Benchmark for BaAg8S5 (P21/m)

Volume. Calculations give 20.39 Å³/atom with r2SCAN+rVV10 and 20.92 Å³/atom with r²SCAN. Experiment gives 20.58 Å³/atom (diffraction).